Calculated properties

When Al5CuNi2Ti2 in P4/mbm is calculated with HSE06 (remark: doubtful: it includes the strain energy of another functional's geometry), the heat of formation is -0.46 eV/atom. When K2AgCuF6 in I4/mmm is calculated with r²SCAN, the a-axis lattice constant is 5.883 angstrom and the unit-cell parameter c is 8.320 angstrom. When a Sc atom occupying a Ta lattice site in nickel tantalate in P4_2/mnm (1 in 8) is calculated with HSE06, the computed electronic gap between occupied and empty levels is 1.506 eV, the total spin magnetic moment of the cell is 6 Bohr magnetons and the largest atomic spin magnetic moment is 1.746 Bohr magnetons. We ran HSEsol on Sb5SeY6 in C2/m and found that its density of states within about 0.4 eV of the Fermi energy is 0.185 states/eV per atom. We ran PBEsol on the (101) AuLaO surface in P4/nmm (14.1 Å film) and found that its surface energy σ is 0.67 J/m2. When a (11-20) film of IrRhNi2Al4 (about 8 Å thick ({110} on the underlying cubic axes), with Co for the outermost Al) is calculated with N12, the work function is 4.68 eV. We ran PBEsol on the (010) CFe2Sn2Y2 surface in C2/m (4.1 Å film) and found that its computed band gap is 0.00 eV. When a neutral Bi-on-In antisite in RbInBiH in R3m (32-atom cell, from the pure elements) is calculated with r²SCAN+D3(BJ) (remark: doubtful), the E_f is 1.38 eV. When the (010) CdMg2S4Zn surface in Cm (6.0 Å film) is calculated with r²SCAN, the surface energy σ is 0.57 J/m2. We ran r²SCAN on BaNb7O9 in P4/mmm and found that its density of states within about 0.4 eV of the Fermi energy is 0.249 states/eV per atom. We ran r²SCAN on Bi5Sb3Sc10Te2 in Amm2 and found that its heat of formation is -1.04 eV/atom. When the (11-20) C4HfNb2Ta surface in R3m (4.8 Å film) is calculated with HSE06, the work function is 3.85 eV. We ran optB88-vdW on Ag5InSn in P4/mmm and found that its density of states within about 0.4 eV of the Fermi energy is 0.366 states/eV per atom. We ran B1WC on Ga6N5P in R3 and found that its computed band gap is 2.22 eV. When a Ni atom occupying a Rh lattice site (7-fold site) in As5Nb4Rh5 in C2 (1 in 10) is calculated with HSE06, the computed width of the largest electronic gap close to E_F is 1.438 eV and the computed electronic gap between occupied and empty levels is 0.000 eV. We ran r²SCAN on the (100) surface of Nb2Cu in I4/mcm (12.5 Å film) and found that its work function is 3.74 eV. When neutral Sc on the In site (site 3 of 4) in In7N8Sc in C2/m (32-atom cell, from the pure elements) is calculated with r²SCAN, the E_f is -4.22 eV. We ran optB88-vdW on the (11-20) surface of NaZrS2 in R-3m (5.4 Å film) and found that its work function is 3.69 eV. We ran r²SCAN+SOC on the (0001) Ta2W5 surface in R-3m (6.4 Å film) and found that its work function is 4.26 eV. We ran r²SCAN on a Mo atom occupying a W lattice site in Cr4ScW in F-43m (12.5% Mo) and found that its a-axis lattice constant is 6.886 angstrom, its average distance from the dopant site to its 16 nearest neighbors is 2.889 angstrom and its volume change per atom is 0.115 %. We ran r²SCAN+SOC on LiRuZnZr3 in I4/mmm and found that its heat of formation is -0.25 eV/atom. In experiments on CuS2Y (Pnma), the volume is 21.06 Å³/atom (diffraction). We ran r²SCAN on CuS2Y in Pnma and found that its cell volume per atom is 20.7 Å³/atom. We ran r²SCAN on neutral In on the La site in GaInLaY in P4mm (32-atom cell, from the pure elements) and found that its E_f is 0.70 eV. When Br5ClCsLiTe in P1 is calculated with PBEsol (remark: doubtful), the hole conductivity effective mass (directional harmonic mean) is 5.663 m_0.